DFT results

## Cu2NCl [C2]
PET-OMat-S (machine-learned potential) results
K0: 81 GPa

## ordered ZrS1.5Se0.5, 2D sheet
HSE06@PBE results
ionization potential: 6.50 eV

## PbSb2O6 [P-31m]
r²SCAN+rVV10+SOC results
calculated band-gap energy: 2.42 eV
experiment: optical gap 3.54 eV (taking the edge as indirect, at an unstated temperature, by diffuse reflectance, on a powder)

## Ge2As2Te5 [P-3m1], P-3m1 order with 43% unlike pairs
rVV10 results
N(E) within ~0.4 eV of EF: 0.168 states/eV per atom
E − E(P-3m1 order, 29% unlike pairs): -0.795 meV/atom

## TiMoSe3Te [P3m1], in the WMoSe3Te lattice
PBE+D3(BJ) results
calculated band-gap energy: 0.00 eV

## ZrTiNb4Si12 [P2]
vdW-DF-cx results
remark: doubtful: it includes the strain energy of another functional's geometry
E_form: -0.62 eV atom⁻¹

## Ce [Fm-3m], relaxed from fcc
DFT (LDA) results
V/N: 22.9 Å³ per atom
experiment: Ce (P63/mmc): volume 34.38 Å³/atom (diffraction)

## CaAg2GeO4 [I-42m], +0.8% [100] uniaxial strain
DFT-PBEsol results
electron band mass: 0.22 m_e

## Sc3In2AlN6 [C2/m], (001) plane strained biaxially by -1.6%
DFT-PBEsol results
hole conductivity effective mass (directional harmonic mean): 0.717 m_e
elastic strain energy: 7.495 meV/atom
half-trace of the in-plane stress tensor (compression negative): -6.724 GPa

## As2Sr2CaCu2O8 [I4/mmm]
DFT-r2SCAN results
N(E) within ~0.4 eV of EF: 0.176 states/eV per atom

## Bi7Sb [R3m], -1% [0001] uniaxial strain
DFT-PBE results
strain averaged over the two transverse directions: 0.214 %

## SrCaZrMnO6 [Pmmm]
DFT-PBEsol results
E_form: -2.82 eV atom⁻¹